Comparing methods with experiment: volume

In2S3 (R-3c): calculated: HSE06 22.11 Å³/atom; PBE 22.93 Å³/atom; LDA 21.47 Å³/atom; PBEsol 21.96 Å³/atom; revPBE+D3(BJ) 21.93 Å³/atom | experiment: 21.83 Å³/atom (diffraction)
NaFe4Mo5O20 (P-1): calculated: r2SCAN+U 14.35 Å³/atom | experiment: 14.16 Å³/atom (293 K, diffraction)
cubic Laves phase HfMo2: calculated: r2SCAN 17.94 Å³/atom; HSE06 17.77 Å³/atom; LDA 17.17 Å³/atom; PBEsol 17.53 Å³/atom; PBE0 17.8 Å³/atom | experiment: 17.90 Å³/atom (diffraction); 17.93 Å³/atom (diffraction)
K7SrBi2B15O30 (R32): calculated: r2SCAN 14.36 Å³/atom | experiment: 14.09 Å³/atom (296 K, diffraction)
C6H8FeN10O2S2 (C2/c): calculated: r2SCAN+rVV10 11.97 Å³/atom | experiment: 12.50 Å³/atom (173 K, diffraction)
KH7C3O3 (C2/m): calculated: r2SCAN+rVV10 8.53 Å³/atom | experiment: 8.87 Å³/atom (173 K, diffraction)
C4H12Br4Se2Te (P21/c): calculated: r2SCAN+rVV10 15.38 Å³/atom | experiment: 15.49 Å³/atom (100 K, diffraction)
hcp Sm: calculated: r2SCAN 34.8 Å³/atom; PET-OMat-S (machine-learned potential) 34.27 Å³/atom; PBEsol 34.45 Å³/atom | experiment: 33.79 Å³/atom (diffraction)
C3H16N2O8P2 (C2/c): calculated: r2SCAN+rVV10 7.78 Å³/atom | experiment: 8.12 Å³/atom (diffraction)
C4H9Cl2N3Pt (C2/c): calculated: r2SCAN+rVV10 10.89 Å³/atom | experiment: 11.33 Å³/atom (120 K, diffraction)
C5H11KO8S (P21): calculated: r2SCAN+rVV10 8.53 Å³/atom | experiment: 8.87 Å³/atom (140 K, diffraction)
Sc2Sb (P4/nmm): calculated: HSE06 23.03 Å³/atom; r2SCAN+D3(BJ)+SOC 22.68 Å³/atom; BEEF-vdW 23.37 Å³/atom; r2SCAN+rVV10 23 Å³/atom; PBEsol 22.4 Å³/atom | experiment: 23.09 Å³/atom (293 K, diffraction)
C8H5BrN2S (P-1): calculated: r2SCAN+rVV10 11.62 Å³/atom | experiment: 12.42 Å³/atom (291 K, diffraction)
ZnAu2(CN)4 (C2/c): calculated: r2SCAN+rVV10 16.79 Å³/atom | experiment: 18.57 Å³/atom (293 K, diffraction)
K2TaCl6 (Fm-3m): calculated: SevenNet-l3i5 (machine-learned potential) 29.53 Å³/atom; PBE 26.98 Å³/atom; MACE-MPA-0 (machine-learned potential) 29.05 Å³/atom; PBEsol 25.72 Å³/atom; LDA 23.8 Å³/atom | experiment: 27.72 Å³/atom (293 K, diffraction)
LiCaPO4 (P31c): calculated: r2SCAN 11.56 Å³/atom; r2SCAN0 11.4 Å³/atom; PBE0 11.77 Å³/atom; PBEsol 11.62 Å³/atom | experiment: 11.63 Å³/atom (diffraction)